Calculated properties

compound; symmetry; case; theory; remark; result; lab value
tetragonal CrFe2Cu; I4/mmm, no. 139; -; r²SCAN; doubtful; heat of formation 0.17 eV per atom; -
tetragonal Ca2ScIn9; I4/mmm, no. 139; -; SevenNet-l3i5 (machine-learned potential); -; "Hill shear modulus 10.78 GPa; E_Hill 29.65 GPa; single-crystal elastic constant C11 54.89 GPa; single-crystal elastic constant C12 30.65 GPa; single-crystal elastic constant C13 33.87 GPa; single-crystal elastic constant C33 51.69 GPa"; -
hexagonal GdCuO2; P63/mmc, no. 194; -; r²SCAN; -; magnetization M 1.75 Bohr magnetons per atom; -
AgMnS2; R3m; on the lattice of AgMnSe2; OFR2; -; "density of states N(E) averaged over approximately EF ± 0.2 eV 0.433 states/eV per atom; average Fermi velocity 2.762 10⁵ m/s; spin polarisation near the Fermi level 100 %; max. atomic spin moment ms 3.872 μ_B"; -
Ti2Nb3Ru5; P4/mmm; at 10 GPa; SOGGA; -; V/N 14.2 Å³/atom; -
trigonal Y3PSb2; P-3m1, no. 164; (0001) biaxial strain, ε∥ = +1.5%, ε⊥ = 0; LDA; -; density of states N(E) averaged over approximately EF ± 0.2 eV 0.167 states/eV per atom; -
hexagonal CaAs; P-62m, no. 189; -; GGA-PBEsol; -; density of states N(E) averaged over approximately EF ± 0.4 eV 0.145 states/eV per atom; -
C5As4; R3c; at 4 GPa; r2SCAN+rVV10; -; calculated energy band gap 0.00 eV; -
orthorhombic HfTa3Nb4; Cmmm, no. 65; -; GGA-PBEsol; -; calculated energy band gap 0.00 eV; -
orthorhombic YF3; Pmmn, no. 59; -; r²SCAN; doubtful; hole eff. mass (directional harmonic avg.) 1.815 m_e; -
tetragonal VPt3; I4/mmm, no. 139; same cell size and shape as VAg3; PBEsol+DMFT; -; "largest local d moment surviving at long times in the paramagnet 0.900 μ_B; max. d-shell μ_inst 2.086 μ_B; quasiparticle mass enhancement factor m*/mb 1.538"; -
monoclinic Ag2AuGaF6; C2/m, no. 12; -; r²SCAN; -; K0 58 GPa; -
tetragonal Cd4AgAl3; P4/mmm, no. 123; -; PET-MAD-S 1.6 (machine-learned potential); -; "Hill shear modulus 18.87 GPa; E_Hill 52.13 GPa; single-crystal elastic constant C11 102.1 GPa; single-crystal elastic constant C12 67.54 GPa; single-crystal elastic constant C13 51.86 GPa; single-crystal elastic constant C33 114.3 GPa"; -
orthorhombic HfZrCuAuSn4; Pmm2, no. 25; -; MACE-MPA-0 (machine-learned potential); -; heat of formation -0.30 eV per atom; -
rhombohedral In7NAs6; R3m, no. 160; -0.8% (0001) biaxial strain; GGA-PBEsol; -; "E(ε) − E(0) 1.270 meV/atom; average in-plane stress (σxx + σyy)/2 (tensile > 0) -0.830 GPa"; -
trigonal Sn4SSe6Te; P3m1, no. 156; +4.5% [11-20] uniaxial strain, lateral dimensions fixed; HSE06+D3(BJ); -; density of states N(E) averaged over approximately EF ± 0.4 eV 0.088 states/eV per atom; -
LiScRhPt; F-43m; -; HSE06; -; calculated energy band gap 0.00 eV; -
tetragonal CeRu2Sb2; I4/mmm, no. 139; -; HSE06; -; "density of states N(E) averaged over approximately EF ± 0.2 eV 0.326 states/eV per atom; spin polarisation near the Fermi level -0.67 %; max. atomic spin moment ms 0.975 μ_B"; -
rhombohedral Ca4Pt4Si3Ge; R3, no. 146; -; v2-sregTM; -; calculated energy band gap 0.00 eV; -
orthorhombic Hf3AlN; Cmcm, no. 63; -; r²SCAN; -; K0 163 GPa; Hf3AlN (phase not stated): bulk modulus 149 GPa (ceramic)
rhombohedral MgZnSe2; R3m, no. 160; -; SevenNet-0 (machine-learned potential); -; K0 51 GPa; -
hexagonal NbFeAs; P-62m, no. 189; -; r²SCAN; "not the ground state; doubtful: it relaxed to a cell whose proportions differ from the given one's by over 8%; without LO-TO splitting"; maximum zone-center phonon frequency (no LO-TO splitting) 287 cm^-1; -
monoclinic SnO2; C2/m, no. 12; -; r²SCAN; -; V/N 12.8 Å³/atom; SnO2 (P42/mnm): volume 11.92 Å³/atom (diffraction)
Ag2HgPbS2Te2; C2; +2% uniaxial strain along [010]; r²SCAN; -; "longest Pb–neighbour distance in the first coordination sphere 2.901 Å; average lateral strain -0.835 %"; -
monoclinic Nb2WAl12; Cm, no. 8; -; TM; doubtful: it includes the strain energy of another functional's geometry; heat of formation -0.16 eV per atom; -
orthorhombic V5Fe; Cmmm, no. 65; -; HSE06; -; density of states N(E) averaged over approximately EF ± 0.2 eV 0.733 states/eV per atom; -
monoclinic InFeI3; C2/m, no. 12; -; r2SCAN+rVV10; -; "mass density 4.760 g/cc; avg. NN distance rNN 2.734 Å; a-axis length 13.23 Å; b 9.464 Å; unit-cell edge length c 6.159 Å; conventional unit cell angle β 94.13 degrees"; -
cubic CoO; F-43m, no. 216; FM configuration; GGA-PBEsol; doubtful; spin polarisation near the Fermi level 7.44 %; -
orthorhombic AgF2; Cmce, no. 64; +0.5% (010) biaxial strain; optB88-vdW; -; calculated energy band gap 0.00 eV; unstrained AgF2 (alpha-AgF2, Pbca): band gap 2.2 eV (ceramic, spectroscopic ellipsometry)
triclinic ScPS2Se2; P1, no. 1; -; TASK; -; electron effective mass 1.02 m_e; -
tetragonal Ta5Al3; I4/mcm, no. 140; -; PET-MAD-S 1.6 (machine-learned potential); -; heat of formation -0.28 eV per atom; -
rhombohedral NbCoSi; R-3m, no. 166; -; HSE06; -; "calculated Eg^dir 0.556 eV; Hill shear modulus 94.60 GPa; E_Hill 244.1 GPa; single-crystal elastic constant C11 310.8 GPa; single-crystal elastic constant C12 134.6 GPa; single-crystal elastic constant C13 130.8 GPa"; -